[PBE0@PBE] monoclinic GaAl₃N₄ (Pm, No. 6), -3% strain along the [100] axis, no transverse cell relaxation: calculated energy band gap = 5.50 eV; vs measured: Al0.75Ga0.25N (alloy, wurtzite, P63mc): band gap = 5.25 eV (film, 300 K, deep-UV photoluminescence)
[PBEsol] rhombohedral BaHfO₂ (R3m, No. 160): ρ_calc = 7.340 g/cm^3, mean nearest-neighbour (NN) spacing = 2.144 Å, lattice constant a = 3.653 Å, lattice parameter c = 20.43 Å, avg. NN distance at the Ba site (3 neighbors) = 2.587 Å
[HSE06] Ge3Si3N8 (Pm): calculated smallest valence-to-conduction band gap at the same k-point = 4.959 eV
[LDA] trigonal ScYAlN₃ (P3m1, No. 156) (remark: doubtful: the gap is so narrow that the bands may be inverted): mh* (harmonic average over directions) = 0.429 m_0